Simulation summary

Crystal  Symmetry  System  Theory  Calculated widest gap near the Fermi level [eV]  Calculated gap between filled and empty levels [eV]  experiment
Fe3Al2Si3  P-1  Sn substituting for Si (11-fold site), 16.7% Sn  DD-r²SCANH  0.512  0.512  undoped Fe3Al2Si3 (P-1): band gap = 0.18 eV (polycrystal, Arrhenius plot of resistivity)
CaMg3O4  Cmmm  -  revTPSS  4.152  4.152  -